Computed values

Li2BeZnSb2 (No. 115) was studied in r2SCAN, where its theoretical E_gap equals 1.1 eV. Experiment gives H2 (solid, P63/mmc) an optical gap of 10.9 eV (electronic excitation threshold at zero pressure). Within HISS, H (No. 139) (at 2 GPa) is found to have a theoretical E_gap of 10.5 eV. VTaGe4 (No. 12) (at 10 GPa) was studied in HSE06, where its theoretical E_gap equals 0.0 eV. Within LDA, ZnTlAlSe3Te (No. 1) is found to have a theoretical E_gap of 0.4 eV. InB4NP4 (No. 160) was studied in SG4, where its theoretical E_gap equals 0.3 eV. Measurements on SnSSe (alloy, P-3m1) find a band gap of 1.59 eV (nanostructure, diffuse reflectance). SnSSe (No. 11) was studied in GW (G0W0@r2SCAN), where its theoretical E_gap equals 1.6 eV. Within HSE06, MgZrIrIn (No. 216) is found to have a theoretical E_gap of 1.1 eV. ordered Sn0.1Si0.9 (No. 82) was studied in HSE06, where its theoretical E_gap equals 1.1 eV. BaTiNb2O8 (P-3m1) (-1.5% uniaxial strain along [11-20]) was studied in DD-r2SCANH, where its theoretical E_gap equals 5.7 eV. LaHS2 (No. 11) (-1% uniaxial strain along [100]) was studied in r2SCAN, where its theoretical E_gap equals 2.8 eV. CsRb2LaI6 (No. 146) was studied in r2SCAN, where its theoretical E_gap equals 3.7 eV. Within HISS, AlSeH (No. 1) is found to have a theoretical E_gap of 2.8 eV. Within HSE06, Fr4Au4SeS3 (No. 44) is found to have a theoretical E_gap of 2.6 eV. Within r2SCAN, LiNiBr4 (I-4) is found to have a theoretical E_gap of 1.0 eV. Within HSE06+D3(BJ), HfSn2S3Se3 (No. 156) is found to have a theoretical E_gap of 1.3 eV. Within optPBE-vdW, Ca5P8 (No. 12) is found to have a theoretical E_gap of 1.2 eV. Ga3AlAsSb2P (Pm) was studied in LDA, where its theoretical E_gap equals 0.3 eV. CaHfF6 (Fm-3m) was studied in r2SCAN-L, where its theoretical E_gap equals 7.7 eV. HgCd2ZnTe4 (No. 82) was studied in HSE06, where its theoretical E_gap equals 1.2 eV. KVCl6 (No. 148) (on the lattice of RbVCl6) was studied in AM05, where its theoretical E_gap equals 0.9 eV. Experimentally, BaMn2Sb2 (I4/mmm) has a band gap of 0.41 eV (tetragonal ThCr2Si2-type, four-probe electrical resistivity). BaMn2Sb2 (No. 139) was studied in PBEsol (remark: not the ground state), where its theoretical E_gap equals 0.0 eV. PdNiSi2 (Pmc21) was studied in r2SCAN, where its theoretical E_gap equals 0.0 eV. Within HSE06, PtAg3 (No. 221) (+3% uniaxial strain along [111], other dimensions held) is found to have a theoretical E_gap of 0.0 eV. Within HSE06, TaNbV3 (No. 8) (at 9 GPa) is found to have a theoretical E_gap of 0.0 eV. Within HSE06, ordered Hf1.5Zr0.5N (No. 38) (on the lattice of ZrTi3N2) is found to have a theoretical E_gap of 0.0 eV. Within rMS-RPBEl, SrLaGe4 (No. 119) is found to have a theoretical E_gap of 0.0 eV. In experiments on ZrSe3 (P21/m), the band gap is 1.1 eV (single crystal, 295 K, optical absorption). ZrSe3 (P21/m) was studied in rVV10, where its theoretical E_gap equals 0.2 eV. CsTaOI3Br (No. 1) was studied in vdW-DF3-opt1, where its theoretical E_gap equals 0.9 eV. Cs2CaCd2S4 (No. 12) (-1.2% uniaxial strain along [100]) was studied in r2SCAN+SOC, where its theoretical E_gap equals 2.4 eV. Within AM05, ZrCoGe2Si2 (R3m) (on the lattice of TiCoGe2Si2) is found to have a theoretical E_gap of 0.0 eV. Within PBEsol, Ti3In3Al2 (No. 189) is found to have a theoretical E_gap of 0.0 eV. Measurements on unstrained SnS (orthorhombic, Pnma) find a band gap of 1.09 eV (300 K, direct). alpha-SnS (Pnma) (-3% biaxial strain in the (001) plane) was studied in GW (G0W0@r2SCAN), where its theoretical E_gap equals 1.3 eV.